{"formula": "Ge1 Mg1 Rb2 S4", "sg": "#121", "xc": "PET-MAD-S 1.6 (machine-learned potential)", "VRH shear modulus G [GPa]": 15.49, "Hill-averaged Young's modulus [GPa]": 39.05, "elastic tensor component C11 [GPa]": 50.37, "elastic tensor component C12 [GPa]": 11.04, "elastic tensor component C13 [GPa]": 9.12, "elastic tensor component C33 [GPa]": 93.24}
{"formula": "AlB2-type plutonium diboride", "case": "+2% uniaxial strain along [0001]", "xc": "r2SCAN", "remark": "not the ground state", "volume [Å³/atom]": 12.0, "experimental value": "unstrained PuB2 (P6/mmm): volume = 11.38 Å³/atom (diffraction)"}
{"formula": "O6 Sb2 W1", "sg": "#12", "xc": "PET-OMat-S (machine-learned potential)", "frequency of the lowest Γ-point optical mode (negative values denote imaginary frequencies) [cm^-1]": -120.4}
{"formula": "Sr2Mo2CP2", "sg": "C2/m", "xc": "r2SCAN", "electronic density of states near the Fermi level (within about 0.2 eV) [states/eV per atom]": 0.641}